PTe2Ti2 in R-3m, two-dimensional (2D) nanosheet, 3 layers | r2SCAN+D3(BJ) | theoretical electronic band gap: 0.00 eV [lab value: bulk PTe2Ti2 (rhombohedral tetradymite type, R-3m): band gap 0 eV (metallic, no gap)]
Mo6NiRh in Pm-3 | optB88-vdW | theoretical electronic band gap: 0.00 eV
Cd2CuMg in Fmmm | HSE06 | theoretical electronic band gap: 0.00 eV
AgSr8 in I4/mmm | r2SCAN+D4 | theoretical electronic band gap: 0.00 eV
FePtNi2 in I4/mmm, (100) surface, 5.5 Å film | PBEsol+DMFT | theoretical electronic band gap: 0.00 eV
S2Se3TeZr3 in Cm | HSE06+D3 | theoretical electronic band gap: 0.47 eV
Bi2CaO4 in C2/m | PBEsol+D3(BJ) | theoretical electronic band gap: 1.89 eV
AsS6Sb3 in P21/m, two-dimensional (2D) nanosheet, 2 layers | v2-sregTM | theoretical electronic band gap: 0.64 eV
AlCuNiTi(110) slab in F-43m, 10.4 Å film | LDA | theoretical electronic band gap: 0.00 eV
Sr2YScAu4Zn4 in C2/m | HSE06 | theoretical electronic band gap: 0.00 eV
BGa2N2P(100) slab in Imm2, 4.8 Å film | HISS | theoretical electronic band gap: 2.01 eV
Pb5Se2Te3 in R-3m, (11-20) surface, 4.5 Å film | HSE06 | theoretical electronic band gap: 1.81 eV
CdN6 in C2 | HSE06 | theoretical electronic band gap: 4.02 eV
CrMnV3 in Cmcm | HSE06 | theoretical electronic band gap: 0.00 eV
MgO4W in C2/c | HSEsol | theoretical electronic band gap: 5.47 eV [lab value: MgO4W (P2/c): band gap 4.95 eV (77 K, excitation threshold of thermally stimulated luminescence)]
C5NbTa3 in Cm | mBEEF | theoretical electronic band gap: 0.00 eV